Calculated properties

Task: estimate the B1WC result for C7H9N (C2/c) (P = 3 GPa).
Answer: computed band gap 4.5 eV

Q: What does PET-OMat-S (machine-learned potential) give for F2Kr (Fm-3m) (P = 4 GPa) (remark: doubtful: it includes the strain energy of another functional's geometry)?
A: The enthalpy relative to the I4/mmm structure is 529.8 meV/atom.

Task: estimate the HSE06 result for As2BaZr (P63/mmc) (+1% equibiaxial strain in (10-10), other strain components zero).
Answer: density of states within about 0.2 eV of the Fermi level 0.099 states/eV per atom

Task: estimate the r2SCAN result for Cu4LiZr (F-43m).
Answer: density of states within about 0.2 eV of the Fermi level 0.548 states/eV per atom

Q: What does HSE06 give for Mg2HfPb (P4/mmm)?
A: The computed band gap is 0.0 eV.

Task: estimate the PBEsol result for AgPt2Sc3 (P4/mmm).
Answer: bulk modulus 123 GPa

Q: What does PBEsol give for CdGeNa2S4 (I-42m)?
A: The elastic constant C13 is 29.67 GPa, the elastic constant C33 is 64.15 GPa, the elastic constant C44 is 1.93 GPa and the Poisson's ratio (Hill average) is 0.418.

Task: estimate the rev-vdW-DF2 result for SnTe2 (P63mc).
Answer: energy of formation -0.1 eV/atom

Q: What does PBEsol give for BaO6Rh2Sr (P3m1) (+2.4% (0001) biaxial strain)?
A: The density of states within about 0.2 eV of the Fermi level is 0.587 states/eV per atom, the energy relative to the unstrained cell is 6.737 meV/atom and the mean in-plane stress, positive in tension is 3.329 GPa.

Q: What does GLLB-SC give for Pb2Mg2SSe3 (P4mm) (at 3 GPa)?
A: The computed smallest direct gap is 1.784 eV.

Q: What does HSE06 give for CaO2 (Pa-3)?
A: The volume is 13 Å³/atom.

Q: What does PBEsol give for Br4CsF2RbV (I-4m2) (remark: doubtful)?
A: The mean electron mass is 7.73 m_e.

Q: What does MACE-MPA-0 (machine-learned potential) give for InPd6V (P4/mmm)?
A: The energy of formation is -0.4 eV/atom.

Task: estimate the PBEsol result for B2 InPd (+3.6% (110) biaxial strain).
Answer: reflectance at 589 nm 53.96 %, refractive index at 589 nm 1.829, extinction coefficient at 589 nm 2.809, refractive index at 193 nm 1.298 and extinction coefficient at 193 nm 2.168

Task: estimate the LDA result for CH4N2O (Pnma) (P = 4 GPa).
Answer: computed band gap 4.6 eV

Q: What does PBEsol give for AsLi3SSe3 (Cm)?
A: The energy of formation is -0.7 eV/atom.

Q: What does PBEsol+SOC give for Co9ZnGa2 (P4/mmm) (at 12 GPa)?
A: The density of states within about 0.4 eV of the Fermi level is 1.435 states/eV per atom, the largest spin moment on one atom is 1.504 μB and the largest orbital moment on one atom, in size is 0.107 μB.

Task: estimate the r2SCAN result for Mg8SSe7 (P3m1) (-4.5% equibiaxial strain in (0001), other strain components zero).
Answer: hole mass (harmonic mean over directions) 0.777 m_e, energy relative to the unstrained cell 42.75 meV/atom and mean in-plane stress, positive in tension -6.417 GPa

Task: estimate the PBEsol result for Al4Co3Cu (P4/mmm) (+1.2% uniaxial deformation along [100]).
Answer: density of states within about 0.2 eV of the Fermi level 0.417 states/eV per atom, energy relative to the unstrained cell 1.072 meV/atom and uniaxial stress, positive in tension 2.329 GPa

Q: What does r2SCAN give for In2SSnTe2 (P3m1) (with the lattice vectors of In2GeSTe2)?
A: The computed band gap is 0.0 eV.

When InSe (R3m) is measured, the band gap is 1.26 eV (300 K, Photoluminescence).
Task: estimate the optB88-vdW result for InSe (C2/m).
Answer: computed band gap 1.1 eV

Task: estimate the r2SCAN+rVV10 result for h-BN (P63/mmc) (-1.2% uniaxial deformation along [1-100]).
Answer: mean transverse strain 0.088 %

Q: What does optPBE-vdW give for Ge2Hf2PTiZr3 (Ama2) (remark: doubtful: it includes the strain energy of another functional's geometry)?
A: The energy of formation is -0.8 eV/atom.

Q: What does PBEsol give for CoTl2 (Fddd)?
A: The computed band gap is 0.0 eV.

Q: What does PET-OMAD-S (machine-learned potential) give for Cd5S6SeZn2 (R3m) (under uniaxial strain of -3% in the [0001] direction, other dimensions fixed)?
A: The energy relative to the unstrained cell is 7.029 meV/atom and the uniaxial stress, positive in tension is -3.213 GPa.

Q: What does PET-OMat-S (machine-learned potential) give for AuNi6Rh (P4/mmm)?
A: The bulk modulus is 190 GPa.

Q: What does optPBE-vdW give for Co2Ag2CuIr (C2/m) (remark: doubtful: it includes the strain energy of another functional's geometry)?
A: The energy of formation is 0.4 eV/atom.

Task: estimate the HSE06+D3 result for CSe2 (P42/mnm) (at 3 GPa).
Answer: lattice constant a 5.095 Å, lattice constant c 5.725 Å, density 3.798 g/cm³, mean distance to the nearest neighbour 1.680 Å, shortest distance from Se to its first shell of neighbours 1.680 Å and longest distance from Se to its first shell of neighbours 1.680 Å

Q: What does rVV10 give for Si2H2Cl4 (P21/c) (at 3 GPa)?
A: The volume is 19 Å³/atom.

Task: estimate the PBEsol+DMFT result for FePdS2 (P-6m2).
Answer: largest lasting moment of a d shell in the paramagnet 1.125 μB, largest instantaneous moment of a d shell 2.034 μB and mass enhancement of the quasiparticles 2.084

Q: What does MVS give for Cr2IrO8Sb (Cmmm) (remark: doubtful)?
A: The net moment is 0.3 μB/atom.

Task: estimate the MACE-MPA-0 (machine-learned potential) result for Ag2HgGeTe4 (Pmn21).
Answer: lowest optical phonon at the zone centre (negative if imaginary) 23.12 cm⁻¹